Calculated properties

Mg$_2$Si (space group Fm$\bar{3}$m, No. 225); LDA; V/N 20.8 Å^3/atom; vs expt.: volume = 21.34 Å³/atom (diffraction)
TiZrO4 (space group Pc); MACE-MPA-0 (machine-learned potential); V/N 11.4 Å^3/atom
ordered Hf$_{0.5}$Ti$_{0.5}$C (space group C2/m, No. 12); PBEsol; V/N 11.1 Å^3/atom
V$_3$WO$_8$ (space group Pmmm, No. 47); PET-OMat-S (machine-learned potential) (remark: doubtful: it relaxed to a cell whose proportions differ from the given one's by over 8%); V/N 10.9 Å^3/atom